Q: What does PET-OMat-S (machine-learned potential) give for PtRh4Al5 (P4/m)?
A: The compression modulus is 187 GPa.

Task: estimate the DFT-PBEsol result for NbN (Fm-3m) (on the lattice of ZrN).
Answer: compression modulus 191 GPa
Measurements on unstrained NbN (Fm-3m) find a bulk modulus of 348 GPa.